Simulation summary

cubic Au2CuSn (Fm-3m) was studied in PBEsol (remark: without LO-TO splitting), where its highest zone-center phonon equals 128 cm⁻¹.
tetragonal Co3Al4 (I4/mmm) ((001)-plane biaxial strain: -0.75%) was studied in PBEsol, where its lattice constant a equals 2.969 Å, its lattice constant c equals 19.47 Å, its density equals 5.510 g/cm³, its mean distance to the nearest neighbour equals 2.411 Å, its shortest distance from Co to its first shell of neighbours equals 2.362 Å and its longest distance from Co to its first shell of neighbours equals 2.969 Å.
Within PBEsol, orthorhombic PtCo2PdNi4 (Pmmm) is found to have a volume of 11.6 Å³ per atom.
orthorhombic V3In (Cmcm) was studied in r2SCAN, where its density equals 7.291 g/cm³, its mean distance to the nearest neighbour equals 2.567 Å, its lattice constant a equals 6.208 Å, its lattice constant b equals 9.073 Å, its lattice constant c equals 4.329 Å and its mean distance from the In site to its 14 nearest neighbours equals 2.933 Å.
Within r2SCAN, trigonal CsMnFeCl6 (P-31m) is found to have a volume of 30.8 Å³ per atom.
hexagonal NbRh3 (P6_3/mmc) was studied in LDA, where its density of states within about 0.2 eV of the Fermi level equals 0.649 states/eV per atom.
Within LDA, trigonal Ca2PbCl6 (P-31c) is found to have an electron effective mass of 3.26 electron masses.
orthorhombic InGaS2Se (Cmc2_1) was studied in rev-vdW-DF2, where its formation energy equals -0.67 eV per atom.
Within rev-vdW-DF2, monoclinic Nb3VSe10 (Pm) ((001)-plane biaxial strain: -1%) is found to have a volume of 25.5 Å³ per atom.
Within optB88-vdW, cubic NiAl (P2_13) is found to have a calculated band gap of 0.00 eV. In the lab, NiAl (CsCl structure, Pm-3m) shows a band gap of 0 eV (metallic, no gap).
tetragonal Zr7Mo (P4/mmm) was studied in AM05, where its calculated band gap equals 0.00 eV.
tetragonal MoOCl4 (I4) was studied in DD-RSH-CAM, where its calculated smallest direct gap equals 2.944 eV.
hexagonal SrAg4Zn (P-6m2) was studied in PBEsol, where its formation energy equals -0.19 eV per atom.
Within MACE-MPA-0+D3(BJ) (machine-learned potential), B2Al2P3Sb (Cm) (remark: without LO-TO splitting) is found to have a highest zone-center phonon of 537 cm⁻¹.
Within LDA, monoclinic C6H7NO3 (P2_1/m) (at 6 GPa) is found to have a calculated band gap of 2.59 eV.
cubic TiAl3 ((001)-plane biaxial strain: +0.75%) was studied in MN15-L, where its calculated band gap equals 0.00 eV. Experiment gives unstrained TiAl3 (phase not stated) a band gap of 0 eV (metallic, no gap).
Within PBEsol, rhombohedral CoIn2TiO6 (R3) (remark: doubtful: the gap is so narrow that the bands may be inverted) is found to have a hole mass (harmonic mean over directions) of 4.529 m_e.
Within HSE06, cubic Rh3GaC (Pm-3m) is found to have a volume of 12.7 Å³ per atom.
Within PBEsol, Ru2Cu3 (R-3m) is found to have a density of states within about 0.2 eV of the Fermi level of 0.782 states/eV per atom, a shear modulus (Hill average) of 91.25 GPa, a Young's modulus (Hill average) of 239.8 GPa, an elastic constant C11 of 386.0 GPa, an elastic constant C12 of 169.1 GPa and an elastic constant C13 of 119.9 GPa.
Within MVS, cubic V4N (Pm-3m) is found to have a density of states within about 0.2 eV of the Fermi level of 1.167 states/eV per atom.
Within PBEsol+SOC, MnNiSi (P63/mmc) is found to have a magnetic moment of 0.78 μB per atom. In experiments on MnNiSi (Pnma), the saturation moment per atom is 0.8733 μB (saturation magnetization).
tetragonal CoFe6Ni7 (P4/mmm) was studied in BEEF-vdW, where its magnetic moment equals 1.53 μB per atom.
In6Al3GaP10 (Pm) was studied in TASK, where its calculated band gap equals 2.09 eV.
Within PET-OMat-S (machine-learned potential), tetragonal ordered Ni3Si0.5Ge0.5 (P4/mmm) (uniaxial strain ε = +1% along [100]) is found to have a volume of 11.1 Å³ per atom.
Within SevenNet-0 (machine-learned potential), MgPb2SeTe2 (Immm) (remark: without LO-TO splitting) is found to have a highest zone-center phonon of 217 cm⁻¹.
trigonal InScPt2Ga2 (P-3m1) (at 2.5 GPa) was studied in r2SCAN, where its density of states within about 0.2 eV of the Fermi level equals 0.400 states/eV per atom.
Ni5LiP (P4/mmm) was studied in LDA+SOC, where its magnetic moment equals 0.00 μB per atom.
Within HSE06, SiGeS4 (I-4) (-2% biaxial strain in the (100) plane) is found to have a lattice constant c of 8.651 Å, a density of 2.788 g/cm³, a mean distance to the nearest neighbour of 2.137 Å, a shortest distance from Si to its first shell of neighbours of 2.119 Å, a longest distance from Si to its first shell of neighbours of 2.125 Å and a strain normal to the (100) plane of 0.924 %.
Within r2SCAN, Mg2SiS4 (P-3m1) (+2% uniaxial strain along [11-20]) is found to have an energy relative to the unstrained cell of 1.412 meV/atom and a uniaxial stress, positive in tension of 1.146 GPa.
trigonal GeBi2Sb2S7 (P-3m1) was studied in rVV10, where its shear modulus (Hill average) equals 24.49 GPa, its Young's modulus (Hill average) equals 61.19 GPa, its elastic constant C11 equals 96.04 GPa, its elastic constant C12 equals 28.60 GPa and its elastic constant C13 equals 23.44 GPa.
tetragonal ThFe2Si2 (I4/mmm) (-3.6% strain along the [100] axis, no transverse cell relaxation) was studied in r2SCAN, where its lowest optical phonon at the zone centre (negative if imaginary) equals 139.6 cm⁻¹.
Within r2SCAN, cubic EuPd5 (F-43m) is found to have a density of states within about 0.2 eV of the Fermi level of 1.217 states/eV per atom, a spin polarisation near the Fermi level of 43.41 %, a shear modulus (Hill average) of 42.21 GPa, a Young's modulus (Hill average) of 114.2 GPa, an elastic constant C11 of 175.5 GPa and an elastic constant C12 of 107.1 GPa.